Calculated properties

Q: What does SCAN give for CrMnP2 in P-3m1 (remark: doubtful: it includes the strain energy of another functional's geometry)?
A: The ΔE_f is -0.41 eV atom⁻¹.

Task: estimate the PBE+D3(BJ) result for Se8TaW3 in Pmm2 ((010) plane strained biaxially by -1.5%).
Answer: atomic volume 19.7 A^3/atom

Task: estimate the PET-OMat-S (machine-learned potential) result for NiCuSn2 in P-6m2.
Answer: second-order elastic constant C44 50.86 GPa

Task: estimate the GGA-PBEsol result for ordered In0.5Al0.5N in Cm.
Answer: a 12.30 Å, lattice constant b 3.298 Å, length of lattice vector c 7.816 Å, ρ_calc 5.521 g/cm³, average distance from each atom to its closest neighbor 1.955 Å and lattice angle β of the conventional cell 104.8 °

Q: What does PET-OMAD-S (machine-learned potential) give for VN in P63/mmc?
A: The relative energy (rocksalt phase = 0) is -96.26 meV/atom.

Task: estimate the GGA-PBE result for ordered CoNiGe0.5Si1.5 in Pm ((001) plane strained biaxially by +1.5%).
Answer: average DOS within approximately ±0.2 eV of the Fermi level 0.376 states/eV per atom, strain energy 4.806 meV/atom and average of the two in-plane principal stresses (tension taken as positive) 4.140 GPa

Q: What does revTPSS give for SnReSe4 in P2/m?
A: The net magnetization is 0.18 μ_B/atom.

Q: What does GW (G₀W₀@LDA) give for cubic perovskite calcium hafnate in Pm-3m?
A: The theoretical E_g^dir is 5.957 eV.

In the lab, unstrained AlP (F-43m) shows a smallest direct gap of 3.62 eV.
Q: What does GW (G₀W₀@PBE) give for aluminum phosphide in P63mc (keeping the AlAs lattice)?
A: The theoretical E_g^dir is 2.950 eV.

Task: estimate the PET-OMat-S (machine-learned potential) result for ordered BaI0.25Cl1.75 in Pm.
Answer: ΔE_f -2.63 eV atom⁻¹

Measurements on unstrained NiSb2 (Pnnm) find a volume of 19.00 Å³/atom (diffraction).
Task: estimate the GGA-PBEsol result for nickel diantimonide in Pnnm ((010) plane strained biaxially by -1.6%).
Answer: atomic volume 20.2 A^3/atom

Q: What does GGA-PBEsol give for Al2Hf2O7 in C2/m?
A: The direction-averaged hole mass m_h (harmonic mean) is 1.611 m_e.

Q: What does r2SCAN meta-GGA give for Pb2SSe in R3m?
A: The direction-averaged hole mass m_h (harmonic mean) is 0.618 m_e.

Q: What does r2SCAN meta-GGA give for WNbCSi in R3m?
A: The atomic volume is 13.6 A^3/atom.

Q: What does GGA-PBEsol give for MoO12Re3 in Im-3m (remark: without LO-TO splitting)?
A: The top zone-centre optical mode is 957 1/cm.

Task: estimate the r2SCAN meta-GGA result for MoZrV2Si4 in Pmm2.
Answer: theoretical bandgap energy 0.00 eV

Task: estimate the HSE06 hybrid DFT result for RbNiCl3 in P63/mmc (-3% biaxial strain in the (0001) plane, other dimensions held).
Answer: net magnetization 0.40 μ_B/atom

Task: estimate the MS2 result for BaHf2O6Pb in P4/mmm.
Answer: effective mass of electrons 0.77 m_e

Task: estimate the PET-OMat-S (machine-learned potential) result for PbSi14Sn in P-42m.
Answer: second-order elastic constant C44 58.18 GPa

Q: What does SevenNet-l3i5 (machine-learned potential) give for Co2Ir in P-3m1 ((0001) plane strained biaxially by +1.6%)?
A: The strain energy is 11.09 meV/atom and the average of the two in-plane principal stresses (tension taken as positive) is 8.255 GPa.

Task: estimate the r2SCAN meta-GGA result for NdS in Fm-3m.
Answer: bulk modulus B 113 GPa

Task: estimate the HSE06@PBE result for ordered W0.5Mo0.5O3 in P4/nmm (P = 10 GPa).
Answer: theoretical bandgap energy 1.83 eV

Q: What does GGA-PBE give for LiBS2 in I-42d?
A: The atomic volume is 14.9 A^3/atom.

Task: estimate the GGA-PBEsol result for C5TaW4 in P-6m2 ((0001) plane strained biaxially by +3%).
Answer: average DOS within approximately ±0.2 eV of the Fermi level 0.277 states/eV per atom, strain energy 46.89 meV/atom and average of the two in-plane principal stresses (tension taken as positive) 22.65 GPa